DFT results

| compound | symmetry | system | theory | remark | highest zone-center phonon frequency [cm⁻¹] | measured |
|---|---|---|---|---|---|---|
| TiRu2RhAl2 | Cmmm | -1.2% uniaxial strain along [010] | DFT (r2SCAN) | without LO-TO splitting | 360 | - |
| Ca$_{2}$Rh$_{3}$As | R$\bar{3}$m, rhombohedral | -0.5% biaxial strain in the (0001) plane | DFT-PBEsol | without LO-TO splitting | 280 | - |
| SrIn$_{2}$P$_{2}$ | R$\bar{3}$m, rhombohedral | - | DFT-PBEsol | without LO-TO splitting | 271 | - |
| Ga2SeS | P3m1 | +1.5% uniaxial strain along [1-100], other dimensions held | HSE06+D3(BJ) | without LO-TO splitting | 348 | unstrained GaSe0.5S0.5 (alloy, layered hexagonal, P63/mmc): highest zone-centre phonon = 340 cm⁻¹ (Raman spectroscopy) |